| Formula | Symmetry | Method | Result | measured |
|---|---|---|---|---|
| Nb2SnC MAX phase | P63/mmc | PBE | unit-cell edge length a 3.264 Å; lattice parameter c 13.913 Å | a = 3.245, c = 13.77 Å (hexagonal H-phase (Cr2AlC type, MAX phase), ceramic, powder X-ray diffraction) |
| cubic thallium monoiodide | - | rVV10 | formation energy per atom -0.64 eV/atom | TlI (II, Cmcm): formation enthalpy -124 kJ/mol (298 K) |
| chromium germanium carbide MAX phase | - | vdW-DF3-opt2 | formation energy per atom -0.12 eV/atom | - |
| rhombohedral cesium tribromogermanate | No. 160 | PBE0 | unit-cell edge length a 8.020 Å; lattice parameter c 10.362 Å | a = 7.905, c = 9.976 Å (powder X-ray diffraction) |
| Be (beryllium) | No. 194 | HSE06 | elastic tensor component C33 400 GPa; elastic tensor component C44 181 GPa; elastic tensor component C66 148 GPa | C33 342 GPa (single crystal), C44 162.5 GPa (single crystal, 298 K, adiabatic), C66 132.8 GPa (hcp, 300 K) |
| beta-silver monoiodide | - | HSE06 | theoretical minimum direct band gap 2.52 eV | band gap 2.8 eV |
| LiGaS2 | Pna21 | rVV10 | formation energy per atom -1.08 eV/atom | - |
| Mn5Si3-type pentatitanium trisilicide | - | r2SCAN+D3 | unit-cell edge length a 7.403 Å; lattice parameter c 5.069 Å | a = 7.465, c = 5.162 Å (Mn5Si3 type (D8_8), exact alloy composition not known) |